Simulation summary

PBEsol run on PtCoO2 (R-3m), (11-20) surface, 4.2 Å film finished: work function = 4.67 eV
LDA run on (001) B20 nickel monosilicide surface, 6.7 Å film finished: work function = 4.86 eV; vs expt.: NiSi (Pnma): work function = 4.82 eV
PBEsol run on cobalt monophosphide, thin (100)-oriented layer, about 8 Å thick finished: work function = 5.17 eV
r2SCAN+D4 run on (010) ordered Ga0.75Al0.25N surface (C2/m, monoclinic), 4.5 Å film finished: work function = 4.70 eV; vs expt.: Ga0.75Al0.25N (alloy, P63mc): work function = 2.9 eV (film, (000-1) face, Si-doped n-type, N-polarity, 20 nm strained on GaN, cleaned surface, UPS)
PBE run on (111) fluorite-type cobalt disilicide surface (Fm-3m, cubic), 12.3 Å film finished: work function = 5.03 eV; vs expt.: CoSi2 (Fm-3m): work function = 4.77 eV (photoemission in ultrahigh vacuum)
PBE run on (110) intermetallic Fe4Ni3 surface (C2/m, monoclinic), 7.9 Å film finished: work function = 4.63 eV
WC run on iron, thin (001)-oriented layer, about 13 Å thick finished: work function = 3.54 eV
PBE run on TiPdSi2 (titanium palladium silicide) (Pmn2_1, orthorhombic), (100) surface, 5.9 Å film finished: work function = 4.58 eV
RPBE run on Rh, (111) film, about 11 Å thick, with Cu for the outermost Rh finished: work function = 4.59 eV
PBE run on molybdenum disulfide, point defect Re_Mo in a sheet, 1 in 12 finished: work function = 4.23 eV
PBE run on YTaC2 (yttrium tantalum carbide) (R-3m, rhombohedral), (11-20) surface, 9.7 Å film finished: work function = 3.20 eV
LDA run on Mn2Au5 (C2/m), (100) surface, 9.0 Å film finished: work function = 4.88 eV